DFT results

At the HSE06+D3 level, yttrium oxychloride (space group #59) shows a volume per atom of 22.1 Å^3/atom. Experiment gives YOCl (P4/nmm) a volume of 16.75 Å³/atom (diffraction).
According to PBEsol, YPdSb2 (space group #129) has a formation enthalpy of -0.85 eV/atom.
According to PBEsol, SrLa2SnO6 (space group R3) (R3 order with 67% unlike pairs) (remark: doubtful: a label or description may not fit the structure that was computed) has a volume per atom of 15.4 Å^3/atom.
At the PBEsol level, MnIrBi3 (space group #65) shows a volume per atom of 24.3 Å^3/atom.
According to PBEsol, KAuCdS2 (space group #13) (+1% [100] uniaxial strain, lateral dimensions fixed) has a me* of 0.41 m₀.
At the MACE-MPA-0 (machine-learned potential) level, CdPt5Pd2 (space group #139) shows a bulk modulus of 187 GPa.
According to mBEEF, CoCu (space group Pm-3m) (remark: doubtful: the cell isn't fully relaxed) has a total magnetic moment per atom of 0.90 μB/atom.
According to PBEsol, Nb7Ir (space group #166) has a lowest zone-center optical phonon frequency (negative if imaginary) of 108.5 cm^-1.
At the rev-vdW-DF2 level, C6NH6Br3 (space group #11) (biaxially strained by -3% in the (001) plane, cell otherwise fixed) shows a computed Eg (direct) of 3.258 eV.
At the non-SCC DFTB+LJ (tight binding) level, C30H12O4 (space group #2) (under an applied pressure of 8 GPa) (remark: doubtful) shows a direction-averaged hole mass mh (harmonic mean) of 2.261 m₀.
According to B3PW91, MgZn7S7Se (space group #156) has a computed Eg (direct) of 3.276 eV and a median optical transition energy of 7.772 eV.
According to MACE-MPA-0 (machine-learned potential), MnRh3Al2 (space group P4/mmm) (remark: not the ground state) has a volume per atom of 13.7 Å^3/atom.